Computed values

Q: What does r2SCAN+rVV10 give for Mn2InAsTe (I4mm, No. 107)?
A: The volume per atom is 25.2 Å³ per atom.

Q: What does r2SCAN give for half-Heusler ScPdBi (F-43m, No. 216)?
A: The volume per atom is 22.6 Å³ per atom.

Task: estimate the r2SCAN result for B2 barium monosulfide.
Answer: volume per atom 28.2 Å³ per atom
When BaS (Fm-3m) is measured, the volume is 32.58 Å³/atom (diffraction).

Q: What does r2SCAN give for LaMnN2 (C2)?
A: The volume per atom is 14.8 Å³ per atom.

Q: What does optB86b-vdW give for KSbO3 (R-3)?
A: The volume per atom is 15.6 Å³ per atom.
Experiment gives KSbO3 (R-3) a volume of 15.11 Å³/atom (diffraction).

Task: estimate the r2SCAN+rVV10 result for Na5Cu2Cl8 (Immm, No. 71).
Answer: volume per atom 21.7 Å³ per atom

Q: What does r2SCAN give for Mn2BeB2 (Immm, No. 71)?
A: The volume per atom is 8.0 Å³ per atom.

Task: estimate the r2SCAN result for Rb8Gd2O7 (P21/c, No. 14).
Answer: volume per atom 25.2 Å³ per atom

Task: estimate the LDA result for Tl4BiO2F3 (P4/nmm).
Answer: volume per atom 19.8 Å³ per atom

Q: What does r2SCAN+U give for SrCo(AsO4)(OH) (P212121, No. 19)?
A: The volume per atom is 11.8 Å³ per atom.

Task: estimate the r2SCAN result for Mn2SnSeS3 (Amm2, No. 38).
Answer: volume per atom 20.7 Å³ per atom

Q: What does PBE give for Cs2MgTiS4 (Fddd, No. 70)?
A: The volume per atom is 34.3 Å³ per atom.

Task: estimate the r2SCAN result for BaMgCdAs2 (I-4m2, No. 119).
Answer: volume per atom 26.2 Å³ per atom

Task: estimate the PBE result for IrBe3 (Pm-3n, No. 223).
Answer: volume per atom 10.0 Å³ per atom

Task: estimate the r2SCAN+U result for BeCr2F7 (C2/c).
Answer: volume per atom 16.9 Å³ per atom

Q: What does PBE give for AgAuCl4 (silver tetrachloroaurate) (I4/mcm, No. 140)?
A: The volume per atom is 24.8 Å³ per atom.
As measured, AgAuCl4 (C2/c) has a volume of 24.88 Å³/atom (diffraction).

Task: estimate the r2SCAN result for Pr6O8(O2) (P1, No. 1).
Answer: volume per atom 15.7 Å³ per atom

Task: estimate the PBE result for CsNaFe2O4 (Pma2, No. 28).
Answer: volume per atom 17.3 Å³ per atom

Task: estimate the r2SCAN+U result for NiFeO(SO4) (C2/c, No. 15).
Answer: volume per atom 11.3 Å³ per atom

Task: estimate the r2SCAN+rVV10 result for CsHgSbSe3 (Cmc21, No. 36).
Answer: volume per atom 31.7 Å³ per atom

Task: estimate the r2SCAN+rVV10 result for NiC2N4H2 (nickel(II) bis(hydrogencyanamide)) (Pnnm, No. 58).
Answer: volume per atom 9.8 Å³ per atom
Experimentally, NiC2N4H2 (Pnnm) has a volume of 10.16 Å³/atom (293 K, diffraction).

Task: estimate the r2SCAN result for KFeCr4Se8 (F-43m).
Answer: volume per atom 23.2 Å³ per atom

Q: What does r2SCAN+U give for ScUF8 (P-4)?
A: The volume per atom is 11.7 Å³ per atom.

Task: estimate the r2SCAN+U result for KMnF6 (C2/m, No. 12).
Answer: volume per atom 13.8 Å³ per atom